Crystal & Symmetry & System & lab value & Method & Remark & Highest Γ-point phonon frequency [cm-1] \\
\hline
ZrHfO4 & Pnc2 & - & - & DFT-PBEsol & without LO-TO splitting & 773 \\
GaAl$_{5}$N$_{3}$As$_{3}$ & P3m1, trigonal & - & - & DFT (r2SCAN) & without LO-TO splitting & 738 \\
anti-CdCl2-type Cs$_{2}$O & - & +2.4% biaxial strain in the (0001) plane & - & DFT (r2SCAN) & without LO-TO splitting & 262 \\
TaAl & Cmmm, orthorhombic & - & - & DFT-PBEsol & without LO-TO splitting & 308 \\
ordered PbS$_{0.25}$Se$_{0.75}$ & Pmm2, orthorhombic & - & - & rev-vdW-DF2 & without LO-TO splitting & 172 \\
MgScAlO$_{4}$ & R3m, rhombohedral & at 4 GPa & MgScAlO4 (alloy, R-3m) at ambient pressure: highest zone-centre phonon 840 cm⁻¹ (polarised Raman scattering) & PET-OMAD-S (machine-learned potential) & without LO-TO splitting & 728 \\
Sn3GePb2 & Imm2 & - & - & PET-MAD-S 1.6 (machine-learned potential) & without LO-TO splitting & 203 \\
OsSi & Pm$\bar{3}$m, cubic & +1.5% shear strain between [110] and [001] & - & DFT-PBEsol & without LO-TO splitting & 267 \\